DFT results

According to PBEsol+D3(BJ), ordered ZnIn₀.₅Al₁.₅O₄ (Cm, No. 8) (remark: doubtful: it includes the strain energy of another functional's geometry) has an energy of formation of -2.32 eV per atom.

At the HSE06@PBE level, Si shows a calculated widest gap near the Fermi level of 1.147 eV and a calculated gap between filled and empty levels of 1.147 eV. When it is measured, the band gap is 1.12 eV (cubic, 298 K).

According to PBEsol, NiTi₃ (Pm3̄m, No. 221) has an energy of formation of -0.09 eV per atom.

At the PBE+D3(BJ) level, ordered Hf₀.₅Zr₀.₅Se₂ (C2/m, No. 12) shows an energy of formation of -1.34 eV per atom.

At the r2SCAN level, TiZr₂WN₄ (P4/mmm, No. 123) shows a density of states within about 0.4 eV of the Fermi level of 0.474 states/eV per atom.

At the PBEsol level, MoTa (Cmmm, No. 65) shows a lattice constant a of 3.198 Å, a lattice constant b of 4.606 Å, a lattice constant c of 4.442 Å, a density of 14.05 g/cm³, a mean distance to the nearest neighbour of 2.737 Å and a shortest distance between two atoms of 2.737 Å.

According to PBEsol, a neutral Hf-on-Zr antisite (8-fold site) in HfZr2TiO8 (I-4) (24-atom cell) has a mean outward shift of the defect site's first shell of neighbours of -0.015 Å and a largest shift of a host atom of 0.021 Å.

At the PBE level, oP10-FeB₄ (remark: doubtful: it includes the strain energy of another functional's geometry) shows an energy of formation of -0.17 eV per atom.

According to r2SCAN, vanadium substituting for Ta in TaP (I4₁md, No. 109) (1 in 18) has a substitution energy of 0.52 eV.

At the PBE level, the point defect Nb(Hf) in anatase HfO₂ (I4₁/amd, No. 141) (1 in 10) shows a net spin moment of the cell of 0.999 μB and a largest spin moment on one atom of 0.682 μB.

At the PBE level, the (11-20) surface of BeTiB (P-6m2) (4.9 Å film) shows a surface energy of 3.36 J/m².

At the PBE level, the point defect Ga(Zn) in ordered Mg₀.₆Zn₀.₄O (R3̄m, No. 166) (1 in 8) (remark: doubtful: it includes the strain energy of another functional's geometry) shows a substitution energy of 0.86 eV.

At the PBEsol level, the (110) surface of ScVSi4 (F222) (4.1 Å film) shows a density of states within about 0.2 eV of the Fermi level of 0.561 states/eV per atom.

At the r2SCAN level, ordered K₂Se₀.₅S₀.₅ (P4/mmm, No. 123) shows a volume of 35.8 Å³ per atom.

At the MACE-MPA-0 (machine-learned potential) level, AlB2-type VB₂ shows a volume of 7.8 Å³ per atom. In experiments on it, the volume is 7.82 Å³/atom (diffraction).

At the PBE+D3(BJ) level, a (0001) slab of akimotoite (MgSiO₃) (R3̄, No. 148) (9.2 Å film) shows an ionization potential of 5.30 eV.

According to PBEsol, CoYO₃ (R3̄c, No. 167) has a lattice constant a of 5.329 Å, a lattice constant c of 12.14 Å, a density of 6.535 g/cm³, a mean distance to the nearest neighbour of 1.959 Å and a shortest distance between two atoms of 1.899 Å.

At the PBE level, the (11-20) surface of In3P2As (P3m1) (8.5 Å film) shows an electron affinity of 4.05 eV.

At the MS2 level, NaAuTe (P63/mmc) shows a calculated band gap of 0.00 eV.

According to PET-OMat-S (machine-learned potential), a 2D slab of Sn₃Se₂S₂O₂ has an energy of mixing from Sn3Se4S2 and Sn3S2O4 as such sheets of 16.75 meV/atom.

According to PBEsol, the (0001) surface of alpha-quartz GeO2 (P3221) (7.6 Å film) has an electron affinity of 5.56 eV.

According to PBE, SnCuAg₂ (P2₁/m, No. 11) has a density of states within about 0.2 eV of the Fermi level of 0.264 states/eV per atom.

According to PET-MAD-S 1.6 (machine-learned potential), a (010) slab of Hg₃S₂Se (Cm, No. 8) (12.6 Å film) has a surface energy of 0.20 J/m².

According to r2SCAN, the neutral point defect V(Nb) in NbTaHfC₃ (Imm2, No. 44) (30-atom cell, from the pure elements) has a defect formation energy of 5.17 eV.

According to PBEsol, the neutral point defect V(N) (next to 6 Ti) in Ti₂Zr₂CN₃ (R3m, No. 160) (32-atom cell, from the pure elements) has a defect formation energy of 2.68 eV.

According to PBEsol, Ag substituting for Li (next to 8 Li) in Li3In (Fm-3m) (1 in 24) has a lattice constant a of 6.557 Å, a mean distance from the doped site to its 8 nearest neighbours of 2.786 Å and a change in volume per atom of -1.395 %.

At the r2SCAN level, the point defect Ga(C) in PdCs₂C₂ (P3̄m1, No. 164) (1 in 12) (remark: doubtful) shows a calculated gap between filled and empty levels of 0.149 eV.

According to HSE06@PBE, the (11-20) surface of α-GeTe (R3m) (8.3 Å film) has a calculated band gap of 0.93 eV. When bulk GeTe (R3m) is measured, the optical gap is 0.8 eV (crystalline, approximate absorption edge, probably Burstein-shifted above the true gap).

At the PBE+D3(BJ) level, InGa2AlO6 (R3) shows a mean electron mass of 0.26 electron masses.

At the PET-MAD-S 1.6 (machine-learned potential) level, a (112̄0) slab of VScC₂ (R3̄m, No. 166) (4.6 Å film) shows a surface energy of 2.98 J/m².

According to PBE, ordered Cd₀.₅Hg₀.₅S₀.₅Se₀.₅ (P3m1, No. 156) (remark: doubtful) has a shear modulus (Hill average) of 14.24 GPa, a Young's modulus (Hill average) of 38.79 GPa, an elastic constant C11 of 66.81 GPa, an elastic constant C12 of 41.07 GPa, an elastic constant C13 of 32.48 GPa and an elastic constant C33 of 77.82 GPa.

At the PBEsol level, MnP-type PtGe (Pnma, No. 62) shows an energy of formation of -0.52 eV per atom. Experiment gives it a formation enthalpy of -90.79 kJ/mol, or -0.4705 eV/atom (direct synthesis calorimetry).